Computed values

rVV10 predicts that C20H14F4O4 (space group P-1) has a volume of 9.8 Å³/atom. Experiment gives it a volume of 10.56 Å³/atom (203 K, diffraction). HSE06+D3(BJ) gives orthorhombic C2N2Se3 (space group Pnma, no. 62) a volume of 20.7 Å³/atom. As measured, it has a volume of 21.99 Å³/atom (diffraction). PET-OMat-S (machine-learned potential) predicts that hexagonal VMoP2 (space group P63/mmc, no. 194) has a volume of 13.9 Å³/atom. r2SCAN gives rhombohedral La2NiZrO6 (space group R-3, no. 148) (remark: not the ground state) a volume of 13.0 Å³/atom. HSE06 predicts that orthorhombic Zn2AlNSe2 (space group Cmc21, no. 36) has a volume of 18.0 Å³/atom. PET-OMat-S (machine-learned potential) gives triclinic Ti2Mo8AlNi (space group P-1, no. 2) (under 9 GPa) a volume of 14.7 Å³/atom. r2SCAN+D3(BJ)-ATM gives Sc3Hf2N4 (space group R-3m) (+0.5% uniaxial strain along [0001]) a volume of 12.9 Å³/atom. HSE06+D3 gives triclinic C34H44 (space group P-1, no. 2) (under 3 GPa) a volume of 7.0 Å³/atom. In experiments on C34H44 (P-1) at ambient pressure, the volume is 8.63 Å³/atom (223 K, diffraction). PBEsol gives AuSnAs (space group C2) a volume of 24.2 Å³/atom. PBEsol gives TiNb (space group Pmmn) a volume of 17.0 Å³/atom. MACE-MPA-0 (machine-learned potential) gives ZrGe (space group P63/mmc) (remark: doubtful: it relaxed to a cell whose proportions differ from the given one's by over 8%) a volume of 20.5 Å³/atom. HSE06 predicts that monoclinic Sr6TeS4Se (space group C2/m, no. 12) (under 0.5 GPa) has a volume of 29.4 Å³/atom.